Simulation summary

ReTiBa2O6 [P4/mmm] was studied in r2SCAN+U, where its density equals 7.75 g/cm³ and its energy above competing phases equals 5 meV/atom.
Within r2SCAN meta-GGA, double perovskite RuMgLa2O6 is found to have a formation energy of -2.88 eV per atom.
Within r2SCAN+rVV10, fluorite-type BaCl2 is found to have a shear modulus of 13 GPa and a Young's modulus of 36 GPa.
Within r2SCAN with spin-orbit coupling, HgSiO2 [Fd-3m] is found to have a band gap with spin-orbit coupling in r2SCAN of 1.43 eV.
PbLuAuSe3 [Cmcm] was studied in rev-vdW-DF2, where its magnetic moment equals 0.00 μB per atom.
Within r2SCAN+U, VCrNaF6 [R3] is found to have a computed least direct gap of 2.30 eV.
Within r2SCAN meta-GGA, AlCo3Y2 [P63/mmc] is found to have a volume of 16.8 Å³ per atom.
Within HSE06 hybrid DFT, Pt3Cs2S4 [P63/mmc] is found to have a computed band gap of 2.74 eV.
Hf2Ni [Fddd] was studied in DFT (PBE), where its shear modulus equals 19.3 GPa and its Young's modulus equals 55 GPa.
Pr10Si6O20CN6 [P-1] was studied in HSE06 hybrid DFT (remark: 4f levels left out), where its computed band gap equals 4.85 eV.
alpha-As2Se3 was studied in r2SCAN+D4, where its density equals 4.83 g/cm³ and its energy above competing phases equals -32 meV/atom. Experiment gives it a density of 4.85 g/cm³ (monoclinic, single crystal, 293 K).
Within r2SCANh, AlZnLi3S4 [Pc] is found to have a computed band gap of 4.89 eV.
sulvanite-type TaCu3Se4 [P-43m] was studied in r2SCANh, where its magnetic moment equals 0.00 μB per atom.
BeC2O4 [I4/mcm] was studied in r2SCAN+rVV10, where its magnetic moment equals 0.00 μB per atom.
EuB2O4 [Aea2] was studied in r2SCAN meta-GGA, where its shear modulus equals 38 GPa and its Young's modulus equals 98 GPa.
Within r2SCAN+rVV10, SrC2O2N2 [C2] is found to have a formation energy of -1.33 eV per atom.
Within r2SCAN meta-GGA, GaCoMn8 [Pc] is found to have a volume of 14.0 Å³ per atom.
Sb2O3 [P21] (no spin) was studied in r2SCAN+rVV10, where its formation energy equals -1.38 eV per atom. In experiments on Sb2O3 (phase not stated), the formation enthalpy is -708.8 kJ/mol (298 K).
TaGaSr2O6 [I4/m] was studied in HSE06 hybrid DFT, where its computed least direct gap equals 5.70 eV.
Fe6Na7O13 [R-3] was studied in r2SCAN+U, where its formation energy equals -1.65 eV per atom.
Within HSE06 hybrid DFT, B-Nb2O5 [C2/c] is found to have a computed band gap of 4.11 eV. Experiment gives Nb2O5 (U3O8 type) a band gap of 3.3 eV.
Within HSE06 hybrid DFT, chalcopyrite SnCdAs2 is found to have a computed band gap of 0.28 eV. In experiments on SnCdAs2 (I-42d), the band gap is 0.26 eV.
WNb3 [Pm-3n] was studied in r2SCAN meta-GGA, where its formation energy equals 0.08 eV per atom.
LuBa2O3F [P4/nmm] was studied in HSEsol, where its formation energy equals -3.39 eV per atom.
VLi2Te2O9 [P-1] was studied in r2SCAN+U, where its volume equals 11.7 Å³ per atom.
Fe3Zn [Pm-3m] was studied in phonons alone in PBEsol, with the spins held in order, at 300 K, where its phonon-limited resistivity at 300 K equals 13.57 μΩ cm and its phonon-limited mean free path of electrons at 300 K equals 10.0 nm.
Within HSE06 hybrid DFT, InAgS2 [R-3m] is found to have a computed least direct gap of 0.92 eV. Experiment gives InAgS2 (chalcopyrite, I-42d) a band gap of 1.9 eV (direct, at unspecified low temperature, electroreflectance).
elpasolite CrNaRb2F6 was studied in r2SCAN+U, where its formation energy equals -3.15 eV per atom.
Within r2SCAN+U, AcNiO3 [Pm-3m] is found to have a volume of 11.9 Å³ per atom.
CuLaS2 [P21/c] was studied in r2SCAN meta-GGA, where its density equals 5.33 g/cm³ and its cohesive energy equals 5.13 eV/atom. Experimentally, it has a density of 5.29 g/cm³ (monoclinic, single crystal, directly measured density).
Within r2SCAN meta-GGA, ZrFe3F13 [R-3m] is found to have a formation energy of -2.98 eV per atom.
Within PBEsol+U+V (U and V by linear response), CrAlLi2O4 [C2/m] is found to have a largest moment of an atom by PBEsol+U+V of 2.46 μB.